Calculated properties

According to MS0, KGeBiI6 (P312) (remark: doubtful) has a directionally averaged hole effective mass (harmonic mean) of 5.720 m₀.
At the MS2 level, rhombohedral Ru<sub>3</sub>Al<sub>4</sub> (No. 166) (remark: doubtful: it includes the strain energy of another functional's geometry) shows a formation enthalpy of -0.5 eV/atom.
At the r2SCAN+rVV10 level, rhombohedral Mg<sub>4</sub>SnS<sub>3</sub>Te<sub>2</sub> (No. 160) shows a formation enthalpy of -1.1 eV/atom.
According to r2SCAN+D4, trigonal Lu<sub>3</sub>Cu<sub>3</sub>SeS<sub>5</sub> (No. 157) (shear strain of +4.5% between the [1-100] and [11-20] directions) has a calculated minimum direct band gap of 2.104 eV.
At the r2SCAN+D3(BJ) level, triclinic C<sub>32</sub>H<sub>34</sub>N<sub>2</sub>O<sub>2</sub>S<sub>2</sub> (No. 2) shows an average volume per atom of 9 Å3/atom. In the lab, it shows a volume of 9.44 Å³/atom (173 K, diffraction).
At the PET-OMat-S (machine-learned potential) level, tetragonal InSnBi (No. 107) shows a frequency of the lowest Γ-point optical mode (negative values denote imaginary frequencies) of 46.02 cm⁻¹.
At the PBEsol level, orthorhombic CaNi<sub>2</sub>O<sub>3</sub> (No. 59) (lattice fixed to that of CaCu<sub>2</sub>O<sub>3</sub>) shows a magnetization M of 0.0 μ_B/atom.
According to vdW-DF2, trigonal RuIr<sub>2</sub>Co<sub>2</sub> (No. 164) (120° spin spiral) has a largest local spin magnetic moment μ<sub>spin</sub> of 1.231 μB and a ΔE with respect to the parallel-spin start of 198.9 meV per Co atom.
At the HSE06 level, In2SnF4 (I4/mmm) shows a threshold energy for strong absorption (10 per micrometer) of 2.826 eV, a reflectivity at 589 nm of 20.53 %, an index of refraction at 589 nm of 2.657, an extinction coefficient at 589 nm of 0.000, an index of refraction at 193 nm of 1.413 and an extinction coefficient at 193 nm of 0.820.
According to LDA, HfIr2Cu (P4/mmm) has an average DOS within approximately ±0.2 eV of the Fermi level of 0.758 states/eV per atom and a mean carrier speed at the Fermi energy of 3.337 10⁵ m/s.
According to HSE06+D3(BJ), C6H4BCl3N2Se (C2/m) has an average volume per atom of 14 Å3/atom. In the lab, C6H4BCl3N2Se (C2/m) shows a volume of 14.43 Å³/atom (296 K, diffraction).
According to rVV10, orthorhombic W<sub>2</sub>VSnS<sub>8</sub> (No. 44) ((010) in-plane biaxial strain of -0.75%) has an average volume per atom of 19 Å3/atom.
According to r²SCAN, hexagonal Sr<sub>2</sub>NiCuP<sub>2</sub> (No. 187) has a calculated electronic band gap of 0.0 eV.
At the PET-OMat-S (machine-learned potential) level, cubic Au<sub>2</sub>Ga (No. 225) shows an arithmetic mean of the Voigt and Reuss shear moduli of 7.58 GPa, an aggregate Young's modulus Y (VRH) of 22.15 GPa, a c<sub>11</sub> of 100.6 GPa, a c<sub>12</sub> of 88.19 GPa, a c<sub>44</sub> of 8.68 GPa and a Hill-averaged Poisson ratio of 0.460.
At the r2SCAN-L level, cubic Sr<sub>2</sub>Ir (No. 225) shows an average volume per atom of 32 Å3/atom.
According to SevenNet-l3i5 (machine-learned potential), orthorhombic La<sub>2</sub>ScSn<sub>2</sub> (No. 71) has an arithmetic mean of the Voigt and Reuss shear moduli of 20.88 GPa, an aggregate Young's modulus Y (VRH) of 55.17 GPa, a Hill-averaged Poisson ratio of 0.321, a longitudinal acoustic velocity (polycrystalline average) of 3.647 km/s, a v<sub>t</sub> (polycrystal) of 1.872 km/s and a Debye temperature from elastic constants of 198.2 K.
At the LDA level, trigonal ordered Sn<sub>0.25</sub>Ge<sub>0.25</sub>Si<sub>0.5</sub>O<sub>2</sub> (No. 143) (remark: doubtful: it includes the strain energy of another functional's geometry) shows a formation enthalpy of -2.3 eV/atom.
According to r2SCAN+rVV10, trigonal Ti<sub>2</sub>ZrSe<sub>5</sub>Te (No. 156) ((0001) in-plane biaxial strain of -1.5%) has an average volume per atom of 24 Å3/atom.
According to LDA, ScMnFe2C (P4/mmm) has a magnetization M of 0.4 μ_B/atom.
According to PBEsol, orthorhombic AgFe<sub>2</sub>SbTe<sub>4</sub> (No. 39) ((001) in-plane biaxial strain of -2.4%) has an average volume per atom of 29 Å3/atom.
At the PBEsol level, monoclinic LaAuO<sub>2</sub> (No. 13) shows an average volume per atom of 18 Å3/atom.
According to PBEsol, LaTiAl2O6 (P-3m1) has a formation enthalpy of -3.0 eV/atom.
According to PET-OMat-S (machine-learned potential), hexagonal Ta<sub>2</sub>Ir<sub>3</sub>Co<sub>3</sub> (No. 187) has a formation enthalpy of -0.4 eV/atom.
According to PBEsol, trigonal PdPtZnTe<sub>6</sub> (No. 149) has a calculated density of 8.584 g/cm³, an average distance from each atom to its closest neighbor of 2.698 Å, a unit cell dimension a of 7.009 Å, a unit-cell parameter c of 5.148 Å and an average distance from the Zn site to its 6 nearest neighbors of 2.767 Å.